Measurements on CsH2PO4 (P21/m) find a volume of 14.67 Å³/atom (diffraction). cesium dihydrogen phosphate in P2$_1$/m was studied in AM05, where its cell volume per atom equals 15 Å3/atom.

Fe2Zn2C in Cmcm was studied in DFT-PBE, where its cell volume per atom equals 11 Å3/atom.

Within vdW-DF-C09, In3Al3N4P2 in Cm is found to have a cell volume per atom of 16 Å3/atom.

When Ta (Im-3m) is measured, the volume is 18.06 Å³/atom (diffraction). Within WC, Ta in Im-3m is found to have a cell volume per atom of 18 Å3/atom.